Calculated properties

## Cu6AlGe (P-6m2)
DFT (LDA) results
calculated band gap: 0.00 eV

## HP-Bi$_2$O$_3$
DFT-HSE06 results
volume: 16.3 Å³ per atom
measured: Bi2O3 (P-421c): volume = 16.91 Å³/atom (diffraction)

## Al1 Lu1 O8 Ta2 (Imm2)
DFT-PBEsol results
lowest optical phonon at the zone centre (negative if imaginary): 53.26 cm⁻¹
mean electronic relative permittivity: 4.981
long-wavelength refractive index (mean over directions): 2.232

## Ge1 N4 Sc2 Zn1 (I-4), +2.4% isotropic strain within the (110) plane
DFT-PBEsol results
remark: without LO-TO splitting
top optical phonon: 664 cm⁻¹

## AlIn3P3As (Pm)
DFT (LDA) results
energy of formation: -0.28 eV per atom

## Al3 As4 In1 (P3m1)
DFT-HSE06 results
energy of formation: -0.53 eV per atom

## Hf5 Pt3 (P-4m2), +1% strain applied along the [001] axis
optPBE-vdW results
density of states within about 0.2 eV of the Fermi level: 0.747 states/eV per atom
energy relative to the unstrained cell: 1.636 meV/atom
uniaxial stress, positive in tension: 2.602 GPa

## Mg2NbPd3 (P4/mmm), +2% biaxial strain in the (100) plane
vdW-DF results
density of states within about 0.2 eV of the Fermi level: 0.469 states/eV per atom
mean in-plane stress, positive in tension: 3.719 GPa

## F4 La1 Te4 Y3 (P2/m)
DFT-PBEsol results
elastic Debye temperature: 217.1 K

## Cu1 Ge1 P2 (I-42d)
DFT-HSE06 results
lowest optical phonon at the zone centre (negative if imaginary): 98.50 cm⁻¹

## Ni1 Pt1 (R-3m)
DFT-HSE06 results
volume: 13.6 Å³ per atom

## O3 Sn1 Zn1 (C2/m)
r2SCAN+rVV10 results
remark: doubtful
hole mass (harmonic mean over directions): 2.449 m_e

## Ca1 Ga6 (P4/mmm)
PET-MAD-S 1.6 (machine-learned potential) results
remark: without LO-TO splitting
top optical phonon: 275 cm⁻¹

## Hf1 Ni1 Si1 (I4/mmm)
DFT-r2SCAN results
energy of formation: -0.83 eV per atom

## Mo2 V3 (R-3m), at p = 6 GPa
DFT-PBEsol results
lowest optical phonon at the zone centre (negative if imaginary): 215.4 cm⁻¹

## Ba1 Hf3 O8 Sr1 (Cm)
DFT-HSE06 results
remark: without LO-TO splitting
top optical phonon: 667 cm⁻¹